{"formula": "Sc4GeN3", "sg": "P63/mmc", "xc": "r2SCAN", "ΔHf [eV atom⁻¹]": -1.83}
{"formula": "Ga1 Hf4 P1", "sg": "P4/mcc, No. 124", "xc": "r2SCAN+rVV10", "rigidity modulus [GPa]": 102, "Young's modulus E [GPa]": 248}
{"formula": "Mo1 N2 Ti1", "sg": "P63/mmc, No. 194", "xc": "HSE06", "density ρ [g/cm3]": 7.48, "energy relative to competing phases [meV per atom]": 237}
{"formula": "Pd8Al2Sb", "sg": "C2/m", "xc": "r2SCAN", "density ρ [g/cm3]": 10.11, "energy relative to competing phases [meV per atom]": 27, "cohesive energy Ec [eV atom⁻¹]": 4.46, "density of states at the Fermi energy [per eV per atom]": 0.37}
{"formula": "Ni1 Sb9 Zr5(001) surface", "sg": "P4/n, No. 85", "xc": "PET-MAD", "ΔE_ads of undissociated H2 (relaxed and computed with an ML potential) [eV]": -0.20}
{"formula": "F2 K9 O32 Si12 Y3", "sg": "P-1, No. 2", "expt.": "volume = 14.94 Å³/atom (298 K, diffraction)", "xc": "r2SCAN", "cell volume per atom [Å3/atom]": 15.1}
{"formula": "Mg2ZnO3", "sg": "Immm", "xc": "HSE06", "theoretical direct band gap [eV]": 5.44}
{"formula": "ludwigite-type Ni2GaO2(BO3)", "case": "(201)-oriented surface", "xc": "r2SCAN+U", "γ_surf [J m⁻²]": 1.19}
{"formula": "C1 N4 Ti5(10-110) surface", "sg": "R-3m, No. 166", "xc": "r2SCAN", "remark": "on (1 0 −1 10), O next to Ti, H to N", "r²SCAN co-adsorption energy of adjacent H2O fragments [eV]": -0.48}
{"formula": "Cu1 Na1 Te1(10-12) surface", "sg": "P63/mmc, No. 194", "xc": "r2SCAN", "γ_surf [J m⁻²]": 0.41}
{"formula": "Ga1 Ge1 K1", "sg": "P63/mmc, No. 194", "xc": "r2SCAN", "theoretical VBM–CBM gap [eV]": 0.43}
{"formula": "AlMo4Se8", "sg": "F-43m", "xc": "HSE06", "theoretical VBM–CBM gap [eV]": 0.90}